Simulation summary

- SnSrP2O8 (P-3): HISS+SOC mean atomic volume 13 Å³ per atom; vs observed: SnSrP2O8 (C2/c): volume 13.23 Å³/atom (293 K, diffraction)
- CaCrOS (Cmc21): SevenNet-l3i5 (machine-learned potential) (remark: doubtful: it relaxed to a cell whose proportions differ from the given one's by over 8%) mean atomic volume 19 Å³ per atom
- Pt3SrSi2 (P6/mmm): HSE06 mean atomic volume 17 Å³ per atom
- Ga3B2As4Sb (Cm): HSE06 mean atomic volume 20 Å³ per atom
- ordered Ba0.5Sr0.5CuSi (P-3m1): N12 mean atomic volume 23 Å³ per atom
- PtRhHf (Imm2): AM05 mean atomic volume 16 Å³ per atom
- CdBe4Te5 (I-4m2): LDA mean atomic volume 24 Å³ per atom
- InNa3I2Cl4 (P-1): PBEsol mean atomic volume 29 Å³ per atom
- HfSrO3 (R-3): PET-OMat-S (machine-learned potential) mean atomic volume 15 Å³ per atom
- Ru10TiTa (Imm2): SevenNet-l3i5 (machine-learned potential) mean atomic volume 14 Å³ per atom
- Mg2CaH6 (P4/mmm), +2.4% biaxial strain in the (110) plane: r²SCAN mean atomic volume 12 Å³ per atom
- ZrNi2As2 (P-3m1): LDA mean atomic volume 15 Å³ per atom
- ordered MgSi0.5Ge0.5P0.5Sb1.5 (P1): HSE06 mean atomic volume 28 Å³ per atom
- HgTe (P42/mnm): r²SCAN mean atomic volume 38 Å³ per atom; vs observed: HgTe (F-43m): volume 33.70 Å³/atom (diffraction)
- ordered Ba0.5Sr1.5CoPdN (Fmmm), +0.5% biaxial strain in the (010) plane: HSE06 mean atomic volume 21 Å³ per atom
- MnAl2S2Se2 (P1): r²SCAN mean atomic volume 23 Å³ per atom
- ZrSi2 (P21/m): BEEF-vdW mean atomic volume 17 Å³ per atom; vs observed: ZrSi2 (Cmcm): volume 16.79 Å³/atom (diffraction)
- ZnRhV (P4/nmm): PBEsol mean atomic volume 13 Å³ per atom
- inverse perovskite PbSr3O, -2% biaxial strain in the (110) plane: PET-OMAD-S (machine-learned potential) mean atomic volume 26 Å³ per atom; vs observed: unstrained PbSr3O (Pm-3m): volume 27.32 Å³/atom (diffraction)
- Zn4CuPdLa2 (Amm2): PET-MAD-S 1.6 (machine-learned potential) mean atomic volume 19 Å³ per atom
- Ag2Ge (P-1): r²SCAN mean atomic volume 18 Å³ per atom
- Pb3SeTe2 (P-3m1): CHGNet 0.3.0 (machine-learned potential) mean atomic volume 34 Å³ per atom
- TaWNiCu (Pmmm): PBEsol mean atomic volume 14 Å³ per atom
- Al3Nb (P4/mmm): r2SCAN+rVV10 mean atomic volume 16 Å³ per atom
- NbLuS4 (P2/c): PET-MAD-S 1.6 (machine-learned potential) mean atomic volume 21 Å³ per atom
- ordered NaCl0.5Br0.5 (P4/mmm): SCAN+rVV10 mean atomic volume 23 Å³ per atom
- AgCaO2 (P4/mmm): LDA mean atomic volume 13 Å³ per atom
- SnPb2Ba3S6 (C2): r2SCAN+rVV10+SOC mean atomic volume 30 Å³ per atom
- Ga7P5Sb2 (R3m): PET-MAD-S 1.6 (machine-learned potential) mean atomic volume 22 Å³ per atom
- GaAl3As2PSb (Pm): GFN1-xTB (tight binding) mean atomic volume 23 Å³ per atom
- In2Zr (Fddd): HSE06 mean atomic volume 23 Å³ per atom
- CsSbSe2 (R3m): r²SCAN mean atomic volume 33 Å³ per atom; vs observed: CsSbSe2 (P21/c): volume 35.65 Å³/atom (diffraction)